formula & space group & case & theory & remark & electron affinity [eV] & experiment \\
\hline
In3GaNAs3 & Cm & (010) surface, 4.0 Å film & r²SCAN & - & 3.59 & - \\
(11$\bar{2}$0) In$_{2}$Al$_{2}$BAs$_{5}$ surface & R3m, no. 160 & d$_{slab}$ = 8.0 Å & r²SCAN+D3(BJ)-ATM & - & 3.97 & - \\
Sr$_{2}$In$_{2}$O$_{5}$ & - & (100) film, ~14 Å thick, indexed on the ordered crystal's axes, outermost Sr replaced by Pb & HISS & - & 2.16 & - \\
(010) ScNbCo$_{2}$Sb$_{2}$ surface & Pmn2$_{1}$, no. 31 & d$_{slab}$ = 8.4 Å & r²SCAN+rVV10 & - & 4.23 & - \\
(11$\bar{2}$0) CaZnAsH surface & R$\bar{3}$m, no. 166 & d$_{slab}$ = 6.1 Å & r²SCAN & - & 3.11 & - \\
(010) Cu$_{2}$SiTe$_{3}$ surface & Cc, no. 9 & d$_{slab}$ = 12.5 Å & HISS & - & 5.10 & - \\
Al5PAsSb3 & Imm2 & (100) surface, 8.4 Å film & GGA-PBEsol & - & 4.30 & - \\
SrInAlTe$_{4}$ & - & (100) film, thickness ≈ 12 Å, indices referred to the ordered cell & r²SCAN & - & 4.22 & - \\
(11$\bar{2}$0) WTi$_{2}$SiC$_{4}$ surface & P3m1, no. 156 & d$_{slab}$ = 4.8 Å & GGA-PBEsol & - & 3.92 & - \\
SiP & - & point defect Ge$_{Si}$ in a sheet, 1/32 substitution & r²SCAN+rVV10 & - & 4.54 & - \\
(010) Li$_{3}$AlGa$_{2}$O$_{6}$ surface & Cm, no. 8 & d$_{slab}$ = 4.6 Å & HSE & - & 3.25 & - \\
(010) LaO$_{2}$ surface & Immm, no. 71 & d$_{slab}$ = 13.2 Å & GGA-PBEsol & - & 1.73 & - \\
Ag2Cu2TeO6 & C2/m & (010) surface, 4.4 Å film & r²SCAN & not the ground state & 5.41 & - \\
(110) RbAlS$_{2}$ surface & Ama2, no. 40 & d$_{slab}$ = 13.1 Å & GGA-PBEsol & - & 2.66 & - \\
(11$\bar{2}$0) HgZn$_{2}$S$_{3}$ surface & P3m1, no. 156 & d$_{slab}$ = 7.8 Å & GGA-PBEsol & - & 4.28 & - \\
CaCu2S2 & P-3m1 & (11-20) surface, 15.4 Å film & LDA & - & 3.29 & - \\
(001) CaFeGe$_{2}$O$_{6}$ surface & C2/c, no. 15 & d$_{slab}$ = 5.2 Å & r²SCAN & - & 3.68 & - \\
gamma-InSe & R3m & sheet, 2 layers & r²SCAN+D4 & - & 4.42 & InSe (layered, R3m): electron affinity 4.45 eV (few layers) \\
(110) Pb$_{4}$SnS$_{5}$ surface & I4/m, no. 87 & d$_{slab}$ = 6.6 Å & GGA-PBEsol & - & 3.34 & - \\
HPbOI & Pnma & (010) surface, 8.3 Å film & sX-LDA & - & 2.47 & - \\
(110) ScMoO$_{4}$F surface & C2/m, no. 12 & d$_{slab}$ = 10.5 Å & r²SCAN & - & 4.97 & - \\
(110) ordered PbS$_{0.5}$Se$_{0.5}$ surface & I4$_{1}$/amd, no. 141 & d$_{slab}$ = 4.2 Å & optB88-vdW & - & 3.21 & - \\
(001) LaAuS$_{2}$ surface & Pmma, no. 51 & d$_{slab}$ = 11.5 Å & HISS & - & 3.40 & - \\
La2NSeF & C2/m & (010) surface, 8.1 Å film & vdW-DF3-opt1 & - & 2.41 & - \\
(100) Au$_{5}$BiS$_{4}$ surface & P$\bar{1}$, no. 2 & d$_{slab}$ = 12.1 Å & r²SCAN+SOC & - & 4.98 & - \\
(001) Cu$_{3}$Nb$_{2}$O$_{8}$ surface & P$\bar{1}$, no. 2 & d$_{slab}$ = 17.3 Å & r²SCAN+D3(BJ) & not the ground state & 6.76 & - \\
Nb2Mo3Se10 & Cm & sheet, 1 layer & r²SCAN & - & 5.39 & - \\
(101) SrAl$_{2}$Te$_{4}$ surface & P4/nbm, no. 125 & d$_{slab}$ = 7.7 Å & HSE & - & 3.33 & - \\
CdCo2F6 & P-31m & (10-10) surface, 13.4 Å film & BLYP & - & 4.83 & - \\
CaGe$_{2}$As$_{2}$ & R$\bar{3}$m, no. 166 & sheet, 1-layer-thick film & LDA & - & 3.92 & - \\
(010) In$_{5}$PAs$_{3}$Sb surface & Imm2, no. 44 & d$_{slab}$ = 8.7 Å & GGA-PBEsol & - & 4.04 & - \\
Ag2SiAs2 & I-42d & (110) surface, 9.6 Å film & sX-LDA & - & 4.15 & - \\